MgCdTe2 (I-42d, tetragonal) | DFT-PBE (remark: without LO-TO splitting) | maximum zone-center phonon frequency (no LO-TO splitting) 246 cm-1
Ni2AgCuAl2 (Amm2, orthorhombic), biaxially strained by +3.6% in the (001) plane | PET-MAD-S 1.6 (machine-learned potential) | strain energy per atom 27.80 meV per atom | average of the two in-plane principal stresses (tension taken as positive) 7.584 GPa
Ge2SiN4 (P2_1/m, monoclinic), +3% strain applied along the [001] axis | PET-MAD-S 1.6 (machine-learned potential) | average volume per atom 11.8 Å³ per atom
Cs4BiNbI12 (R-3m) | DFT-PBEsol (remark: doubtful) | CBM effective mass 2.03 m₀
Mg2Hg2TeSe3 (R3m, rhombohedral) | DFT-PBEsol | lowest zone-center optical phonon frequency (negative if imaginary) 18.00 cm-1
Ge3ZrSn2O9 (Cmmm, orthorhombic) | DFT-PBEsol | formation energy -1.54 eV/atom
AlInN2 (Cm, monoclinic) | DFT-PBEsol | calculated smallest direct gap 1.195 eV; vs observed: Al0.5In0.5N (alloy, wurtzite, P63mc): optical gap = 2.56 eV (film, sputtered on sapphire, degenerate n-type 10^20-10^21 cm-3, Burstein-Moss shifted)
CdCoAsCl (R3m, rhombohedral), P = 1 GPa | DFT-PBEsol | D_calc 6.007 g/cc | mean distance to the closest neighbouring atom 2.308 Å | average distance from the Co site to its 3 nearest neighbors 2.204 Å
NiAuSn8 (C222, orthorhombic), uniaxially strained by +4.5% along [001], zero transverse strain | DFT-PBE (remark: doubtful) | strain energy per atom 14.22 meV per atom
1T-SnSe2 (P-3m1), -0.5% biaxial strain in the (0001) plane | GW (G0W0@LDA) | calculated electronic band gap 0.74 eV; vs observed: unstrained SnSe2 (CdI2 type (C6), P-3m1): band gap = 1.0 eV (indirect)
MgGeO3 (C2/m, monoclinic), +1.5% strain applied along the [100] axis | DFT-PBE | CBM effective mass 0.34 m₀
WN (P6_3mc, hexagonal), P = 8 GPa | DFT-PBE | average volume per atom 11.5 Å³ per atom; vs observed: WN (P-6m2) at ambient pressure: volume = 10.23 Å³/atom (diffraction)
YLaAl2O6 (P-3m1) | DFT (LDA) | directionally averaged hole effective mass (harmonic mean) 1.680 m₀
SnO2 (P6_422, hexagonal) | DFT-r2SCAN | average volume per atom 22.7 Å³ per atom; vs observed: SnO2 (P42/mnm): volume = 11.92 Å³/atom (diffraction)
monoclinic AgO, (001) in-plane biaxial strain of +1.6%, no out-of-plane cell relaxation | mBJ (remark: doubtful: the k-points may have missed a band edge, or a crossing of bands) | calculated smallest direct gap 0.442 eV
Hf3Cr2In3 (P6_3/mcm, hexagonal) | DFT-PBE | net spin moment 0.00 μB/atom
Co2NiAl (I4/mmm, tetragonal) | DFT-PBE | net spin moment 0.78 μB/atom
CdZnO2 (P3m1, trigonal) | SevenNet-0 (machine-learned potential) | G_VRH 25.33 GPa | E_VRH 70.42 GPa | energy relative to the R3m phase -3.04 meV per atom | Poisson's ratio (Hill) 0.390 | isotropic aggregate VP 4.852 km s⁻¹ | transverse elastic wave velocity in the polycrystal 2.062 km s⁻¹
Na2ZnHfO4 (C2/m, monoclinic), +1.2% shear deformation between [010] and [100] | DFT (LDA) | calculated smallest direct gap 3.222 eV
MnTe (Fm-3m, cubic), biaxially strained by +1.5% in the (111) plane | SevenNet-0 (machine-learned potential) (remark: not the ground state) | average volume per atom 24.4 Å³ per atom; vs observed: unstrained MnTe (P63/mmc): volume = 25.70 Å³/atom (300 K, diffraction)
Ga2O3 (Ia-3) | DFT-PBE | average volume per atom 10.4 Å³ per atom; vs observed: Ga2O3 (C2/m): volume = 10.44 Å³/atom (273 K, diffraction)
CsCdI2Br (Pmmm, orthorhombic), -1.2% strain applied along the [010] axis | PET-MAD-S 1.6 (machine-learned potential) | average volume per atom 38.7 Å³ per atom
GeBiSb3Te7 (P3m1, trigonal), (0001) in-plane biaxial strain of +1.5%, no out-of-plane cell relaxation | rev-vdW-DF2 | mean distance to the closest neighbouring atom 3.065 Å | minimum distance from Sb to its nearest neighbors 3.046 Å | maximum first-shell Sb–neighbour separation r_max 3.221 Å
macedonite (PbTiO3), biaxially strained by +2% in the (001) plane | B3LYP | calculated smallest direct gap 3.421 eV